Computed values

Task: estimate the SOGGA11 result for CGeV<sub>2</sub> (P6<sub>3</sub>/mmc).
Answer: electronic density of states near the Fermi level (within about 0.2 eV) 0.726 states/eV per atom

Task: estimate the PET-MAD-S 1.6 (machine-learned potential) result for KAlSe2 (C2).
Answer: volume per atom 34 Å^3/atom

Task: estimate the HSE06 result for Cu<sub>4</sub>InLu (F-43m) (+3.6% biaxial strain in the (001) plane, other dimensions held).
Answer: frequency of the lowest Γ-point optical mode (negative values denote imaginary frequencies) 93.97 cm^-1

Task: estimate the PBEsol result for CaC2-type barium peroxide (remark: doubtful).
Answer: hole effective mass m<sub>h</sub>* harmonically averaged over directions 2.678 m_e

Task: estimate the PBEsol result for S<sub>4</sub>SnZr (I-4).
Answer: m<sub>e</sub>* 0.67 m_e

Task: estimate the PBEsol result for La<sub>2</sub>NiPtSi<sub>2</sub> (Pc).
Answer: computed VBM–CBM gap 0.0 eV

Q: What does LDA give for Ti6MoAlC4 (P-6m2)?
A: The electronic density of states near the Fermi level (within about 0.4 eV) is 0.499 states/eV per atom.

Task: estimate the DD-PBE0 result for ordered Sc<sub>0.25</sub>In<sub>0.5</sub>Al<sub>0.25</sub>N (R-3m) (+1.2% biaxial strain in the (0001) plane).
Answer: computed E<sub>g</sub>^dir 2.621 eV

Q: What does PET-OMat-S (machine-learned potential) give for Si<sub>2</sub>WZr (P2<sub>1</sub>/m)?
A: The arithmetic mean of the Voigt and Reuss shear moduli is 83.58 GPa, the Hill Young's modulus E<sub>H</sub> is 216.4 GPa, the ν<sub>VRH</sub> is 0.294, the longitudinal wave velocity of the polycrystalline aggregate is 5.749 km/s, the polycrystalline transverse sound velocity is 3.103 km/s and the Θ<sub>D</sub> (elastic) is 410.6 K.

Task: estimate the LDA (VWN) result for ordered In<sub>0.75</sub>Al<sub>0.25</sub> (Cmmm).
Answer: electronic density of states near the Fermi level (within about 0.2 eV) 0.444 states/eV per atom

Task: estimate the SCAN+rVV10 result for ClK<sub>2</sub>O<sub>6</sub>Y (Fm-3m) (remark: doubtful).
Answer: hole effective mass m<sub>h</sub>* harmonically averaged over directions 1.905 m_e

Q: What does HSE06 give for Ta3Ga (P4/mmm)?
A: The computed VBM–CBM gap is 0.0 eV.

Task: estimate the MACE-MPA-0 (machine-learned potential) result for Pt4InGa3Ge4 (P-43m).
Answer: volume per atom 19 Å^3/atom

Task: estimate the GFN1-xTB (tight binding) result for MoS<sub>4</sub>Zr (Pmmn) (+1.2% uniaxial strain along [100]) (remark: doubtful: it relaxed to a cell whose proportions differ from the given one's by over 8%).
Answer: volume per atom 20 Å^3/atom

Task: estimate the rev-vdW-DF2 result for chalcopyrite silver gallium telluride (remark: without LO-TO splitting).
Answer: highest Γ-point phonon frequency 173 cm^-1

Task: estimate the HSE06 result for As<sub>5</sub>B<sub>2</sub>In<sub>3</sub> (Imm2).
Answer: computed VBM–CBM gap 0.6 eV

Q: What does optB88-vdW give for AgH<sub>6</sub>RhZn (F-43m)?
A: The m<sub>e</sub>* is 0.69 m_e.

Task: estimate the r²SCAN result for AlLa<sub>2</sub>Ni<sub>2</sub> (Immm).
Answer: B<sub>0</sub> 74 GPa

Q: What does PBEsol give for BaIn<sub>2</sub>Se<sub>3</sub>Te (C2) (-2% biaxial strain in the (100) plane)?
A: The frequency of the lowest Γ-point optical mode (negative values denote imaginary frequencies) is 28.18 cm^-1, the average electronic part of the relative permittivity is 7.752 and the long-wavelength index of refraction (isotropic average) is 2.784.

Task: estimate the vdW-DF-C09 result for Mg5Se2Te3 (I-4m2).
Answer: volume per atom 31 Å^3/atom

Task: estimate the HLE17 result for AgPS (Pnma).
Answer: computed E<sub>g</sub>^dir 0.837 eV

Task: estimate the PBEsol result for FeCo2PdN (P4/mmm).
Answer: volume per atom 11 Å^3/atom

Q: What does MACE-MPA-0 (machine-learned potential) give for Ba3In2O6 (I4/mmm) (+2% biaxial strain in the (110) plane)?
A: The volume per atom is 19 Å^3/atom.
Experiment gives unstrained Ba3In2O6 (I4/mmm) a volume of 17.29 Å³/atom (diffraction).

Q: What does WC give for La3Y2Ta2O12 (Cm) (remark: doubtful: it includes the strain energy of another functional's geometry)?
A: The formation energy is -3.4 eV atom⁻¹.